According to DFT-r2SCAN, Ti2Sc3RbN6 (#164) has a formation energy per atom of -1.76 eV atom⁻¹.
At the DFT-HSE06 level, Ti3CaO7 (#62) shows a calculated bandgap energy of 4.64 eV.
According to r²SCAN+rVV10, the Sc15N17(001) surface (#129) has an ionisation energy of 3.90 eV.
According to r²SCAN+U, Rh2WO6 (P42/mnm) has a calculated smallest direct band-gap energy Eg,dir of 0.34 eV and a calculated band gap with SOC of 0.23 eV.
According to DFT-r2SCAN, Ni2La5Si3 (#11) has a mass per unit volume of 6.02 g/cm3, an energy above the convex hull of competing phases of 5 meV/atom, a cohesion energy of 4.95 eV atom⁻¹ and a total density of states (TDOS) at EF of 0.77 per eV per atom.
At the r²SCAN+rVV10 level, the (331) surface of LiBr (lithium bromide) (#216) shows a surface energy per unit area of 0.40 J/m^2.
At the DFT-r2SCAN level, Nd2Ir2O7 (Imm2) shows a mass per unit volume of 9.32 g/cm3, an energy above the convex hull of competing phases of 38 meV/atom and a total density of states (TDOS) at EF of 0.34 per eV per atom.
According to DFT-r2SCAN, the SrSi4O9(10-10) surface (#188) (remark: may be polar) has a surface energy per unit area of 1.58 J/m^2.
Measurements on La2ZnTiO6 (P21/c) find a band gap of 3.9 eV (powder, diffuse reflectance). At the DFT-HSE06 level, La2ZnTiO6 (P21/c) shows a calculated bandgap energy of 4.69 eV.
According to DFT-r2SCAN, Pb3Zr12O10 (Fm-3m) has a total magnetic moment per atom of 0.00 μ_B/atom.
At the r²SCAN+rVV10 level, Ga2InAsTe2Se (#25) shows a mass per unit volume of 5.41 g/cm3 and a cohesion energy of 3.21 eV atom⁻¹.
At the DFT-r2SCAN level, the Ru2CaO6(0001) surface (#162) shows an ionisation energy of 6.42 eV.
At the r²SCAN+rVV10 level, CaGa2Sb2 (R-3m) shows a V/N of 27.5 Å³/atom.
According to DFT-r2SCAN, the Ti2BP(20-21) surface (#194) has a surface energy per unit area of 2.06 J/m^2.
At the DFT-r2SCAN level, Sc15Zr21B4C36 (P4mm) shows an energy above the convex hull of competing phases of 17 meV/atom, a cohesion energy of 7.13 eV atom⁻¹ and a total density of states (TDOS) at EF of 0.17 per eV per atom.
At the DFT-HSE06 level, CdSb2O4 (#135) (carriers: electrons) shows a minimum direct CB1–CB2 splitting near the CBM (HSE06, up to 5 eV) of 0.27 eV.